First-principles data

| Crystal | Symmetry | Case | Functional | Remark | Result | experimental value |
|---|---|---|---|---|---|---|
| LaCoO3 | Imma | spins ferromagnetic | LDA (VWN) | - | near-Fermi-level density of states (DOS, window half-width ≈ 0.2 eV) 0.791 states/eV per atom; spin polarisation of the electronic states near the Fermi level -69.75 %; maximum spin magnetic moment on a single atom 1.200 Bohr magnetons | - |
| α-quartz SiO2 | - | +1.2% uniaxial deformation along [0001] | GGA-PBEsol | without LO-TO splitting | maximum zone-center phonon frequency (no LO-TO splitting) 1143 cm^-1 | unstrained SiO2 (P3221): highest zone-centre phonon = 1157 cm⁻¹ (1.5 K, infrared reflectivity fit) |
| Ti-Ta-W-Mo compound TiTaW2Mo4 | P4/mmm, No. 123 | - | GGA-PBEsol | - | cell parameter a 4.456 Å; unit cell dimension c 6.291 Å; ρ 13.03 g cm⁻³; mean distance to the closest neighbouring atom 2.724 Å; minimum distance from Mo to its nearest neighbors 2.721 Å; longest Mo bond length in the first coordination shell 2.733 Å | - |
| In2AuSb3 (indium gold antimonide) | P-3m1, No. 164 | - | r²SCAN | - | near-Fermi-level density of states (DOS, window half-width ≈ 0.2 eV) 0.520 states/eV per atom | - |